We ran PET-MAD-S 1.6+D3(BJ) (machine-learned potential) on selenium disulfide in C2 (at 2 GPa) and found that its mean atomic volume is 22.7 A^3/atom.
When lead metasilicate in Pm-3m is calculated with PET-OMAD-S (machine-learned potential), the mean atomic volume is 10.2 A^3/atom. Experimentally, PbSiO3 (P2/c) has a volume of 14.79 Å³/atom (diffraction).
When ZnSnSb2 in I-42d (+1.2% biaxial strain in the (001) plane) is calculated with SevenNet-0 (machine-learned potential), the mean atomic volume is 32.9 A^3/atom.
We ran LDA on TiNbN2 in I41/amd and found that its mean atomic volume is 9.7 A^3/atom.
We ran MACE-MPA-0 (machine-learned potential) on FeCoPd in P3m1 (+2% uniaxial strain along [0001]) and found that its mean atomic volume is 13.2 A^3/atom.
We ran r²SCAN on β′-AgZn in Pm-3m and found that its mean atomic volume is 15.5 A^3/atom. Experimentally, it has a volume of 15.72 Å³/atom (diffraction).
When β-tin silicon (+2.4% uniaxial strain along [110]) is calculated with r²SCAN, the mean atomic volume is 15.4 A^3/atom. As measured, unstrained Si (Fd-3m) has a volume of 20.02 Å³/atom (diffraction).
When PtNiCu2Al4 in Pmmm is calculated with PET-OMat-S (machine-learned potential), the mean atomic volume is 13.4 A^3/atom.